Formula & Space group & Theory & Remark & ω_max(Γ) [cm-1] & expt. \\
\hline
BiAlSe₂ & R3̄m & r2SCAN+rVV10 & has imaginary modes; without LO-TO splitting & 366 & - \\
CdC₄N₂H₄Cl₂ & C2/m & r2SCAN+rVV10 & without LO-TO splitting & 3195 & - \\
AgCrSnS₃ & Cmcm & DFT (r2SCAN) & without LO-TO splitting & 351 & - \\
BaCaCrF7 & P2/c & r2SCAN+U & without LO-TO splitting & 619 & - \\
SrFe₂(SO₃)₄ & P2/m & r2SCAN+U & without LO-TO splitting & 1072 & - \\
lithium triniobate (LiNb₃O₈) & C2/c & DFT (r2SCAN) & without LO-TO splitting & 891 & - \\
CsCu₂Cl₃ & Cmcm & r2SCAN+rVV10 & has imaginary modes; without LO-TO splitting & 284 & - \\
Sr₂YMoO₆ & C2/m & r2SCAN+U & without LO-TO splitting & 789 & - \\
Bi2MgO4 & P42/mbc & DFT (r2SCAN) & without LO-TO splitting & 703 & - \\
Nb4O5 & P42/nmc & DFT (r2SCAN) & without LO-TO splitting & 691 & - \\
Rb₂YPuO₆ & Fm3̄m & DFT (r2SCAN) & without LO-TO splitting & 752 & - \\
ZnScGaO4 & R3m & DFT (r2SCAN) & without LO-TO splitting & 665 & - \\
AgSb2TeSe3 & R-3m & r2SCAN+rVV10 & without LO-TO splitting & 207 & - \\
Ga₂Se₅ & I4/m & r2SCAN+rVV10 & without LO-TO splitting & 292 & - \\
nickel(II) formate dihydrate (C₂H₆NiO₆) & P2₁/c & r2SCAN+U+rVV10 & without LO-TO splitting & 3472 & - \\
LaMnGaO₅ & Pbam & r2SCAN+U & without LO-TO splitting & 697 & - \\
Sm2Tc2O7 & Fd-3m & DFT (r2SCAN) & without LO-TO splitting & 722 & - \\
C₈H₁₂Br₄ & P2₁/c & r2SCAN+rVV10 & without LO-TO splitting & 3154 & - \\
reedmergnerite (NaSi₃BO₈) & - & DFT (r2SCAN) & without LO-TO splitting & 1176 & - \\
Sr4Fe3MoO12 & P4/mmm & r2SCAN+U & has imaginary modes; without LO-TO splitting & 866 & - \\
MnPO₃F·2H₂O & P1̄ & r2SCAN+U+rVV10 & without LO-TO splitting & 3652 & - \\
BaLa₂MnS₅ & I4/mcm & DFT (r2SCAN) & without LO-TO splitting & 375 & - \\
BaSrMnTe3 & Cmcm & r2SCAN+rVV10 & without LO-TO splitting & 200 & - \\
Ba3AlP3 & Cmce & r2SCAN+rVV10 & without LO-TO splitting & 403 & - \\
elemental bismuth-IV & Cmce & r2SCAN+rVV10 & has imaginary modes; without LO-TO splitting & 85 & Bi (phase not stated): highest zone-centre phonon 97 cm⁻¹ (single crystal, A1g mode, Raman spectroscopy) \\
scandium(III) sulfate (Sc₂(SO₄)₃) & R3̄c & DFT (r2SCAN) & has imaginary modes; without LO-TO splitting & 1283 & - \\
YbZn₂P₂ & P3̄m1 & DFT (r2SCAN) & without LO-TO splitting & 302 & - \\
AgBi2CuO2S2 & P-4m2 & DFT (r2SCAN) & has imaginary modes; without LO-TO splitting & 443 & - \\
GeSbP & Pm & r2SCAN+rVV10 & without LO-TO splitting & 368 & - \\
Er(SeO3)Cl & Pnma & DFT (r2SCAN) & without LO-TO splitting & 880 & - \\
strontium monofluorophosphate (SrPO₃F) & P2₁/c & DFT (r2SCAN) & without LO-TO splitting & 1199 & highest zone-centre phonon 1192 cm⁻¹ (powder, ATR infrared spectroscopy) \\
C₁₀H₈CdN₂O₂S₂ & P2₁/c & r2SCAN+rVV10 & without LO-TO splitting & 3233 & - \\